DFT results

At the DFT (r2SCAN) level, Ca2Cu3AgP4 [No. 115] shows a mean interband ε2 from 800 to 2500 nm of 17.
At the DFT (r2SCAN) level, Sr2PdGa2 [No. 12] shows a width of hyperbolic range of 0.00 eV and a mean interband ε2 from 800 to 2500 nm of 33.
According to DFT (r2SCAN), Ba3Ga3Si [No. 44] has an electrons per atom (filled shells, Ba 5p) of 6.0, a band centre from the Fermi level (filled shells, Ba 5p) of -13.87 eV, an electrons per atom (filled shells, Ga 4s) of 1.3, a band centre from the Fermi level (filled shells, Ga 4s) of -5.85 eV, an electrons per atom (filled shells, Ga 4p) of 2.8 and a band centre from the Fermi level (filled shells, Ga 4p) of -1.71 eV.
According to DFT (r2SCAN), CaZn2Ge2 [No. 139] has a states at the Fermi level of 0.21 per eV per atom.
At the r2SCAN shifted to the HSE06 gap level, dolerophanite (copper oxysulfate) shows a refractive index at 589 nm (along c) of 1.84, a refractive index at 589 nm (along b) of 1.95 and a refractive index at 589 nm (perpendicular to the bc plane) of 1.98. When Cu2O(SO4) (C2/m) is measured, the refractive index is 1.715 (dolerophanite, at 589 nm, least principal value) and the refractive index is 1.88 (at 589 nm, greatest principal value).
At the DFT (r2SCAN) level, Y2CuAu4Al3 [P-4m2] shows a volume of 19 Å³ per atom.
According to DFT (r2SCAN), ordered PbZr0.6Ti0.4O3 [No. 160] has a mean Bader charge (Pb) of 1.39 e, a mean Bader charge (Zr) of 2.65 e, a mean Bader charge (Ti) of 2.33 e and a mean Bader charge (O) of -1.30 e.
According to DFT (r2SCAN), Y3NiAl3Sn2 [P-62m] has a bulk modulus of 79 GPa.
According to r2SCAN+rVV10, InNb4Te4Se4 [No. 160] has a hole mass (in the ab plane) of 8.0 m_e and a hole mass (along c) of 4.4 m_e.
According to r2SCAN+rVV10, C7H7ClO4 [No. 2] has an elastic constant (C44) of 9.3 GPa, an elastic constant (C55) of 8.5 GPa, an elastic constant (C66) of 8.0 GPa, an elastic constant (C14) of 2.5 GPa, an elastic constant (C15) of 1.3 GPa and an elastic constant (C16) of 0.9 GPa.
According to r2SCAN+rVV10 shifted to the HSE06 gap, C6HCl6N [No. 57] has a refractive index at 589 nm (along a) of 1.92, a refractive index at 589 nm (along b) of 2.04 and a refractive index at 589 nm (along c) of 1.66.
According to DFT (r2SCAN), Mg16VAl12 [No. 160] has an energy of formation of 0.0 eV per atom.
According to DFT (r2SCAN), LaPt3Si [I4mm] has a states at the Fermi level per eV per atom of its element (La 5d) of 0.67, a states at the Fermi level per eV per atom of its element (La 4f) of 0.10, a states at the Fermi level per eV per atom of its element (Pt 5d) of 0.28 and a states at the Fermi level per eV per atom of its element (Si 3p) of 0.45.
At the DFT (r2SCAN) level, ZnSbF5 [C2/c] shows a quadrupole coupling size (Sb) of 330 MHz and a highest NQR line (Sb) of 94.1 MHz.
At the r2SCAN+rVV10 level, Cs6OBr3 [R-3c] shows a volume of 45 Å³ per atom.
At the DFT (r2SCAN) level, Nb6CoRu [No. 200] shows a nearest neighbours (Nb–Nb) of 2.55 Å, a nearest neighbours (Nb–Co) of 2.86 Å and a nearest neighbours (Nb–Ru) of 2.86 Å.
According to DFT (r2SCAN), La2MnNi9 [P4/mmm] has a resistivity times mean free path along worst axis of 30.8 ×10⁻¹⁶ Ω m² and a spin polarisation of current of 8 %.
According to r2SCAN+U shifted to the HSE06 gap, Ba3Mn2Ge4O14 [No. 5] has a refractive index at long wavelengths of 1.83, an electronic permittivity of 3.36, a refractive index at 589 nm of 1.87, a birefringence at long wavelengths of 0.079, a birefringence at 589 nm of 0.093 and a Abbe number of 31.
According to DFT (r2SCAN), V3GaN [No. 221] has an energy of formation of -0.7 eV per atom.
According to r2SCAN+U+rVV10, ScCrBr6 [No. 163] has a volume of 28 Å³ per atom.
According to DFT (r2SCAN), Co3ZnAl4 [No. 123] has a mean Bader charge (Co) of -2.15 e, a mean Bader charge (Zn) of -0.84 e and a mean Bader charge (Al) of 1.82 e.
At the DFT (r2SCAN) level, YSc3Pt4 [No. 123] shows an interband ε2 (3 eV) of 3.2 and an interband ε2 (5 eV) of 17.
At the DFT (r2SCAN) level, RuPd3Al4 [P4/mmm] shows an absorption of a small sphere in water (400 to 700 nm) of 28 μm²/μm³ and an absorption of a small sphere in water (700 to 1350 nm) of 5.6 μm²/μm³.
According to DFT (r2SCAN), La2AgC [No. 63] has an absorption of a small sphere in water (400 to 700 nm) of 18 μm²/μm³ and an absorption of a small sphere in water (700 to 1350 nm) of 6.2 μm²/μm³.
According to r2SCAN+rVV10, C28H24O4S4 [No. 2] has a mean Bader basin volume (C) of 10.2 Å³, a mean Bader basin volume (H) of 6.5 Å³, a mean Bader basin volume (O) of 13.9 Å³ and a mean Bader basin volume (S) of 26.0 Å³.
According to DFT (r2SCAN), K2Ce(PO4)2 [No. 141] has a field gradient Vzz (K) of -4.07 ×10²¹ V/m², a field gradient's asymmetry (K) of 0.76, a quadrupole coupling size (K) of 5.94 MHz, a highest NQR line (K) of 3.24 MHz, a field gradient Vzz (Ce) of 14.6 ×10²¹ V/m² and a field gradient's asymmetry (Ce) of 0.00.
According to DFT (r2SCAN), Y2MgAg5 [I4/mmm] has a nearest neighbours (Ag–Ag) of 2.90 Å, a nearest neighbours (Mg–Ag) of 2.90 Å and a nearest neighbours (Y–Ag) of 3.04 Å.
At the r2SCAN+rVV10 level, Fr3Ag3As2 [No. 166] shows a distance to the next valence band of 0.02 eV.
According to DFT (r2SCAN), AgAu14Sn [No. 123] has a colour CIELAB (L*) of 85, a colour CIELAB (a*) of 7, a colour CIELAB (b*) of 17 and a colour CIELAB (C*) of 18.
According to DFT (r2SCAN), scheelite-type LiBiMo2O8 [No. 82] has an electron mass (in the ab plane) of 1.1 m_e.
At the r2SCAN+rVV10 level, the 121Sb Mössbauer spectrum of BaSrCu2Sb2 [P-3m1] shows an isomer shift against InSb (Sb) of 1.83 mm/s, a quadrupole coupling (Sb) of 3.42 mm/s, a field gradient Vzz (Sb) of -7.80 ×10²¹ V/m² and a field gradient's asymmetry (Sb) of 0.00.
At the DFT (r2SCAN) level, Ba2AgAu4In3 [No. 115] shows an electrons per atom (filled shells, Ba 5p) of 6.0, a band centre from the Fermi level (filled shells, Ba 5p) of -13.90 eV, an electrons per atom (filled shells, Ag 4d) of 9.9, a band centre from the Fermi level (filled shells, Ag 4d) of -4.58 eV, an electrons per atom (filled shells, Au 5d) of 9.7 and a band centre from the Fermi level (filled shells, Au 5d) of -4.64 eV.